Calculated properties

[HSE06] Lu2MgHfO6 in R-3: calculated energy band gap = 6.18 eV
[r²SCAN+rVV10] MgCdGe₂P₄ in I4̄: calculated energy band gap = 1.72 eV
[DD-RSH-CAM] orthorhombic MgSiN₂: calculated energy band gap = 6.49 eV [expt.: band gap 5.6 eV (wurtzite-type superstructure, orthorhombic, powder, X-ray absorption and emission spectroscopy)]
[HSE06] Cu₂₁Mn₃Si₃O₁₂(PO₄)₅ in P1: calculated energy band gap = 1.69 eV
[DD-RSH-CAM with spin-orbit coupling] MgHgSi₂N₄ in I4̄: calculated energy band gap = 3.12 eV
[r²SCAN+rVV10] LaAcN₂ in Pmn2₁: calculated energy band gap = 0.89 eV
[HSE06] BaAgCuGeS₄ in I4̄: calculated energy band gap = 1.95 eV
[HSE06] Ca₅N₃ in C2/m: calculated energy band gap = 0.00 eV
[G0W0 with spin-orbit coupling] Sr₂₃SiO₂₄ in Pm: calculated energy band gap = 2.88 eV
[HSE06] Ba₂BiRhO₅ in Ima2: calculated energy band gap = 0.74 eV
[HSE06] Rb₃BO₃ in R3̄c: calculated energy band gap = 3.23 eV
[r²SCAN] ScVO3 in Pnma: calculated energy band gap = 0.56 eV
[DD-r²SCANH with spin-orbit coupling] NaInO2 in R-3m: calculated energy band gap = 5.00 eV [expt.: band gap 3.9 eV (powder)]
[r²SCAN] Ga7NbO12 in P-1: calculated energy band gap = 0.00 eV
[r²SCAN] NbP2 in C2/m: calculated energy band gap = 0.00 eV
[r²SCAN] Ba₃LaAl₈ in Pmma: calculated energy band gap = 0.00 eV
[HSE06] PbMg₂ZrO₆ in R3̄: calculated energy band gap = 3.41 eV
[HSE06] BSe in R3̄m: calculated energy band gap = 2.60 eV
[HSE06] Pb15Zr16O45(TeO3) in P1: calculated energy band gap = 2.27 eV
[r²SCAN] LiMg₂Al₂PTe₄ in C2: calculated energy band gap = 2.51 eV
[HSE06] BaCdO₂ in Pnma: calculated energy band gap = 2.26 eV
[DD-RSH-CAM with spin-orbit coupling] NaMgAl₁₃Te₂₀ in P1: calculated energy band gap = 2.32 eV
[evGW0] α-MoTe₂: calculated energy band gap = 1.08 eV [expt.: band gap 1.0 eV (single crystal, resistivity versus temperature)]
[HSE06] K₃WS₄ in Pnma: calculated energy band gap = 0.96 eV
[r²SCAN] Fe₂AlB₂ in Cmmm, no spin: calculated energy band gap = 0.00 eV [expt.: Fe2AlB2 (Cmmm): band gap 0 eV (metallic, no gap)]
[HSE06] Mg₃ZnTe₄ in I4̄2m: calculated energy band gap = 2.94 eV
[r²SCAN] Rh₃Bi₄ in C2/m: calculated energy band gap = 0.00 eV
[HSE06] Ga2AlP3HCl in C2/m: calculated energy band gap = 2.30 eV
[r²SCAN] Y₆Cu₁₆Al₇ in Fm3̄m: calculated energy band gap = 0.00 eV
[r²SCANh] AuTi₂Ta(PO₄)₆ in R3: calculated energy band gap = 2.62 eV
[LDA] Y₃Cu₅ in Cmcm: calculated energy band gap = 0.00 eV
[r²SCAN+rVV10] Cs₃HfIBr₆ in P4/mbm: calculated energy band gap = 3.17 eV